Simulation summary

[PBE0] HfAl2SrO6 (space group #155): calculated smallest direct gap = 6.129 eV
[SevenNet-l3i5 (machine-learned potential)] ZrVMo2 (space group P2/m): lowest optical phonon at the zone centre (negative if imaginary) = 105.6 cm⁻¹
[GGA-PBE] Ta2O5 (space group #59), -1.5% biaxial strain in the (001) plane, other dimensions held: energy relative to the unstrained cell = 11.90 meV/atom, mean in-plane stress, positive in tension = -8.529 GPa
[GGA-PBE] AlCuCo (space group #216), +1.5% biaxial strain in the (111) plane: lattice constant a = 5.556 Å, density = 5.795 g/cm³, mean distance to the nearest neighbour = 2.393 Å, shortest distance from Cu to its first shell of neighbours = 2.387 Å, longest distance from Cu to its first shell of neighbours = 2.412 Å, strain normal to the (111) plane = -2.577 %
[GGA-PBEsol] TaAlO4 (space group #1), Cm order with 62% unlike pairs: volume = 12.4 Å³/atom [experiment: TaAlO4 (C2/m): volume 11.73 Å³/atom (diffraction)]
[GGA-PBEsol] Si5Ge7 (space group #8): calculated smallest direct gap = 0.153 eV
[RPBE] ordered In1.5Al0.5O3 (space group #148), R3 order with 12% unlike pairs: calculated band gap = 1.64 eV
[LDA] PdBrCl (space group #9): calculated band gap = 0.36 eV
[GGA-PBE] GeSi2O6 (space group #21), -1% biaxial strain in the (001) plane (remark: doubtful): hole mass (harmonic mean over directions) = 2.724 m_e
[WC] MgPd (space group #166): volume = 16.2 Å³/atom [experiment: MgPd (Pm-3m): volume 15.78 Å³/atom (diffraction)]
[SevenNet-0 (machine-learned potential)] Sr2NCl (space group #166): formation energy = -1.48 eV/atom
[r²SCAN] α-GaAsO4 (remark: doubtful: it includes the strain energy of another functional's geometry): formation energy = -1.65 eV/atom [experiment: formation enthalpy -240.6 kcal/mol (298 K)]